SCAN+rVV10 run on Pt2ScZn (I4/mmm, no. 139) finished: formation energy = -1.14 eV per atom
TPSSh run on Cs5CuO2Te (P4/mmm, no. 123), at a pressure of 1 GPa finished: theoretical electronic band gap = 1.81 eV
WC run on CN3V4 (Cmm2, no. 35) finished: near-Fermi-level density of states (DOS, window half-width ≈ 0.2 eV) = 0.584 states/eV per atom
PBEsol run on FePdPt2 (P4/mmm, no. 123), +1.5% [110] uniaxial strain, lateral dimensions fixed (remark: without LO-TO splitting) finished: highest-frequency Γ mode without LO–TO splitting = 214 cm^-1
LDA (VWN) run on P (P2/m) finished: near-Fermi-level density of states (DOS, window half-width ≈ 0.4 eV) = 0.065 states/eV per atom
r2SCAN run on Mg3Se2Te3Zn2 (R3m, no. 160), (10-10) biaxial strain, ε = +1% finished: average volume per atom = 29.2 Å^3/atom
PBEsol run on CdHgSe3TeZn2 (Cm, no. 8) finished: theoretical electronic band gap = 0.00 eV
SOGGA11 run on Mo4NbPt2Ru (P-4m2, no. 115) finished: average volume per atom = 15.6 Å^3/atom
r2SCAN run on FeSi (Pm-3m), at 3 GPa finished: bulk modulus B = 284 GPa [observed: FeSi (Pm-3m): bulk modulus 225 GPa (powder, experimental equation of state to 67 GPa)]
PBEsol run on Al2La2SSe3 (Cm, no. 8) finished: aggregate shear-wave velocity VS = 2.740 km/s, θD^el = 316.8 K
r2SCAN run on BCo2Ga2La (P4/mmm, no. 123) finished: unit-cell parameter a = 4.008 Å, lattice constant c = 5.649 Å, density = 7.450 g/cm^3, mean nearest-neighbour distance = 2.291 Å
HSE06 run on MnP-type NiSi, (001) biaxial strain, ε = +4.5% finished: theoretical electronic band gap = 0.00 eV [observed: unstrained NiSi (Pnma): band gap 0 eV (metallic, no gap)]
HSE06 run on HgSSeZn (Cc, no. 9), uniaxial strain ε = +2.4% along [010] finished: average volume per atom = 24.5 Å^3/atom
r2SCAN run on MoP2 (C2/m, no. 12), at a pressure of 6 GPa finished: longest center-to-vertex distance in the P coordination polyhedron = 2.730 Å, volume change = -3.015 %
r2SCAN run on As2Cu2EuSr (P-3m1, no. 164), same cell size and shape as SrCaCu2As2 finished: lowest ω_opt(Γ) (< 0 if imaginary) = 89.46 cm^-1
optB88-vdW run on BaRh2Sn (R-3m, no. 166) finished: near-Fermi-level density of states (DOS, window half-width ≈ 0.2 eV) = 0.726 states/eV per atom, avg. Fermi velocity vF = 3.733 10⁵ m/s
HSE06 run on CdS2SeZn2 (C222, no. 21), (001) plane strained biaxially by +1.5%, remaining dimensions unchanged finished: theoretical Eg (direct) = 1.680 eV, strain energy Es = 4.362 meV per atom, half-trace of the in-plane stress tensor (compression negative) = 2.208 GPa
TM run on Cu3Si2 (R-3m, no. 166) finished: theoretical electronic band gap = 0.00 eV
r2SCAN run on AlCaPd3Zn (P2/m, no. 10), same cell size and shape as CaNi3ZnAl finished: lowest ω_opt(Γ) (< 0 if imaginary) = 52.74 cm^-1
SCAN run on HfO4Si (P6_3mc, no. 186) (remark: doubtful: it includes the strain energy of another functional's geometry) finished: formation energy = -3.33 eV per atom [observed: HfO4Si (hafnon (zircon structure), I41/amd): formation enthalpy -2050.6 kJ/mol (298 K, drop solution calorimetry)]
HSE06 run on AlB2Ga2P5 (Imm2, no. 44) finished: density = 3.454 g/cm^3, mean nearest-neighbour distance = 2.113 Å, unit-cell parameter a = 3.564 Å, b-axis length = 18.33 Å, lattice constant c = 5.047 Å, mean Al–neighbor distance (4 nearest neighbors) = 2.331 Å
r2SCAN run on CdTe4Zn3 (R3m, no. 160), uniaxial strain ε = +3% along [11-20] finished: lowest ω_opt(Γ) (< 0 if imaginary) = 28.37 cm^-1
HSE06 run on γ-As2Rh2Sr, +3.6% [001] uniaxial strain, lateral dimensions fixed finished: theoretical electronic band gap = 0.00 eV
PBEsol+D3(BJ) run on SrCaNH (R3m) finished: electron effective mass = 0.67 m₀